Simulation summary

YAg2CuF8 (space group P-1) by r2SCAN+U → cell volume per atom 13.5 Å³ per atom
TiMn$_{2}$Al$_{5}$ (space group I4/mmm, No. 139) by DFT-r2SCAN → cell volume per atom 14.5 Å³ per atom
Y$_{2}$IrPdIn$_{4}$ (space group Amm2, No. 38) by DFT-r2SCAN → cell volume per atom 21.9 Å³ per atom
Cu$_{3}$NiTi$_{8}$S$_{16}$ (space group R3m, No. 160) by DFT-r2SCAN → cell volume per atom 17.6 Å³ per atom
Hf$_{5}$Co$_{6}$Al (space group Immm, No. 71) by DFT-r2SCAN → cell volume per atom 15.2 Å³ per atom
Pd$_{2}$PtCu (space group Cmcm, No. 63) by DFT-r2SCAN → cell volume per atom 14.3 Å³ per atom
Na3YbAt6 (space group C2) by r2SCAN+rVV10 → cell volume per atom 39.7 Å³ per atom
PtAu$_{3}$In$_{2}$ (space group C2/m, No. 12) by DFT-r2SCAN → cell volume per atom 19.2 Å³ per atom
LiTl2PuF6 (space group Pmmn) by r2SCAN+U → cell volume per atom 17.7 Å³ per atom
Y$_{6}$RhAs$_{2}$ (space group P-62m, No. 189) by r2SCAN+rVV10 → cell volume per atom 24.8 Å³ per atom
AlCrF$_{5}$ (space group Immm, No. 71) by r2SCAN+U → cell volume per atom 12.0 Å³ per atom
YScCo₂Ga (space group Imm2) by DFT-r2SCAN → cell volume per atom 17.1 Å³ per atom
Zr$_{2}$CuAuIn$_{2}$ (space group Pm, No. 6) by DFT-r2SCAN → cell volume per atom 21.3 Å³ per atom
RbSrCdBr$_{5}$ (space group C2/c, No. 15) by r2SCAN+rVV10 → cell volume per atom 37.9 Å³ per atom
HfNiPdSn (space group F-43m, No. 216) by DFT-r2SCAN → cell volume per atom 16.5 Å³ per atom
GeP$_{2}$ (space group Pa-3, No. 205) by DFT-r2SCAN → cell volume per atom 17.7 Å³ per atom
Nb$_{3}$Mo$_{3}$Si$_{2}$ (space group R32, No. 155) by DFT-r2SCAN → cell volume per atom 15.5 Å³ per atom
Rb$_{2}$NiCrSe$_{4}$ (space group Fddd, No. 70) by r2SCAN+rVV10 → cell volume per atom 28.5 Å³ per atom
Y$_{6}$Ge$_{2}$As$_{3}$Se (space group C2/m, No. 12) by DFT-r2SCAN → cell volume per atom 24.9 Å³ per atom
CaLaPt$_{10}$ (space group Pmmm, No. 47) by DFT-r2SCAN → cell volume per atom 18.4 Å³ per atom
TlC3H2Se (space group P-1) by DFT-r2SCAN → cell volume per atom 15.8 Å³ per atom; vs experiment: volume = 15.24 Å³/atom (298 K, diffraction)
ZrNb6Cl18 (space group R-3) by r2SCAN+rVV10 → cell volume per atom 24.6 Å³ per atom
Mo$_{2}$Fe$_{6}$P$_{3}$ (space group Pmmn, No. 59) by DFT-r2SCAN → cell volume per atom 12.1 Å³ per atom
MoFe3Pt12 (space group P4/mmm) by DFT-r2SCAN → cell volume per atom 14.8 Å³ per atom
C$_{11}$H$_{13}$N$_{3}$O$_{3}$ (space group P-1, No. 2) by r2SCAN+rVV10 → cell volume per atom 9.1 Å³ per atom
CdBi$_{2}$ (space group C2/m, No. 12) by r2SCAN+rVV10 → cell volume per atom 29.8 Å³ per atom
Ta$_{3}$VW$_{2}$ (space group P4/mmm, No. 123) by DFT-r2SCAN → cell volume per atom 16.7 Å³ per atom
RbCr(PO$_{4}$)$_{2}$ (space group P-3, No. 147) by r2SCAN+U → cell volume per atom 14.2 Å³ per atom
MgZr$_{3}$Pd$_{4}$ (space group I4/mmm, No. 139) by DFT-r2SCAN → cell volume per atom 17.9 Å³ per atom
La$_{2}$AgSi (space group P2$_{1}$/m, No. 11) by DFT-r2SCAN → cell volume per atom 27.8 Å³ per atom
KCu(SO4)2 (space group C2/m) by DFT-r2SCAN → cell volume per atom 13.5 Å³ per atom
LiCuI2 (space group I-42d) by r2SCAN+rVV10 → cell volume per atom 29.1 Å³ per atom